Crystal; Space group; System; Method; Result; expt.
CdHgSSe; R3m; -; DFT-PBE; "lattice constant a 4.313 angstrom; lattice constant c 21.08 angstrom; density 6.221 g/cm³; average distance from each atom to its closest neighbor 2.601 angstrom; average distance from Hg to its 4 nearest neighbors 2.644 angstrom"; -
orthorhombic Pb2Sn2S2TeSe; Pmm2; 2/2 superlattice; DFT-PBE; heat of formation -0.41 eV/atom; -
monoclinic Cu4CoNiSn2; C2/m; 2/2 superlattice; DFT (LDA); cell volume per atom 12.9 A^3/atom; -
monoclinic InGaNAs; Pm; 1/1 superlattice; DFT (LDA); heat of formation -0.14 eV/atom; -
vacancy-ordered double perovskite Cs2WCl6; Fm-3m; -; DFT-PBE; cell volume per atom 32.6 A^3/atom; volume = 29.87 Å³/atom (293 K, diffraction)
BeFeCoSi; F-43m; -; SevenNet-0 (machine-learned potential); heat of formation -0.52 eV/atom; -
zinc-blende AlAs; -; -; PBE+D3(BJ); directionally averaged hole effective mass (harmonic mean) 0.237 m0; -
rhombohedral In2AlGaO6; R3; 1/1 superlattice; PW91; conduction-band effective mass 0.22 m0; -